Calculated properties

| Compound | Symmetry | Case | Theory | Cell volume per atom [Å^3/atom] | measured |
|---|---|---|---|---|---|
| Cu1 O2 Tl1 | Cmcm | - | r2SCAN meta-GGA | 16.9 | - |
| B2 Ge1 Mo4 V1 | I4/mcm | - | r2SCAN meta-GGA | 12.5 | - |
| Eu1 N2 Zr1 | Fd3̄m | - | r2SCAN meta-GGA | 13.9 | - |
| KZnSb | P63/mmc | - | r2SCAN meta-GGA | 31.2 | volume = 31.24 Å³/atom (diffraction) |
| Hg1 Mo6 Se8 | R3̄ | - | r2SCAN meta-GGA | 21.6 | - |
| In1 Pt2 Y2 | P4/mbm | - | r2SCAN meta-GGA | 22.0 | - |
| As3 Cd4 K1 | R3̄m | - | r²SCAN+rVV10 | 25.8 | volume = 25.91 Å³/atom (200 K, diffraction) |
| Al2 Cu1 Li1 Se4 | Pc | - | r2SCAN meta-GGA | 22.4 | - |
| Na2Pd3Pb4 | P6/mmm | - | r2SCAN meta-GGA | 25.2 | - |
| Bi2 Sn1 Te4 | R3̄m | - | HSEsol | 32.7 | - |
| B1 C1 N1 | P3m1 | - | HSE06 hybrid DFT | 5.8 | - |
| H1 Ho1 Mg1 Pd1 | P6̄2m | - | r2SCAN meta-GGA | 16.2 | - |
| As1 Au1 Rb2 | Cmcm | - | HSEsol | 32.0 | - |
| Li1 Na2 Pd3 | P6₃/mmc | - | r2SCAN meta-GGA | 17.4 | - |
| Ga5 Ni1 Sc1 | P4/mmm | - | r2SCAN meta-GGA | 15.9 | - |
| Bi1 La1 Lu2 O6 | Pmc2₁ | spin-paired calculation | DFT (PBE) | 14.9 | - |
| Br4 Cl2 Pd1 V2 | C2/m | - | r²SCAN+U+rVV10 | 24.4 | - |
| LaAgAu | Imm2 | - | r2SCAN meta-GGA | 24.2 | - |
| Na2MgTl6 | P63/mcm | - | r2SCAN meta-GGA | 28.1 | - |
| Ga1 Ni8 Ti1 | P4/m | - | r²SCAN+rVV10 | 11.0 | - |
| Li3 Ni4 O8 | P1̄ | - | r²SCAN+U | 8.9 | - |
| NpRu | Pm-3m | - | DFT (PBE) | 19.1 | - |
| barium thiosilicate | Pnma | - | r²SCANh | 26.5 | - |
| La3CuO6 | C2/m | no spin | r²SCAN+U | 16.1 | - |